In experiments on MgI2 (P-3m1), the volume is 34.18 Å³/atom (150 K, diffraction). r2SCAN+rVV10 predicts that magnesium iodide [P63mc] has a volume of 34.3 Å³/atom.

rev-vdW-DF2 gives SbS2ClF6 [Cm] a magnetic moment of 0.00 μB/atom.

r2SCAN predicts that Pr2Ga [P63/mmc] has a formation energy of -0.42 eV/atom.

PBEsol gives LuFeSi [Pnma] a theoretical band gap of 0.00 eV.

r2SCAN predicts that Ag2TeS3 [Cc] has an electronic permittivity by r2SCAN of 8.94.

r2SCAN+rVV10 gives Tl2NiTe2 [Pbam] a density of 8.66 g/cm³, an energy above competing phases of 22 meV/atom, a cohesive energy of 3.19 eV/atom and a states at Fermi level of 0.08 per eV per atom.

r2SCAN+rVV10 predicts that CuAuBr4 [P-1] has a magnetic moment of 0.00 μB/atom.

PBE predicts that V5C3As2 [R-3m] has a density of 6.46 g/cm³, an energy above competing phases of 34 meV/atom, a cohesive energy of 6.15 eV/atom and a states at Fermi level of 0.70 per eV per atom.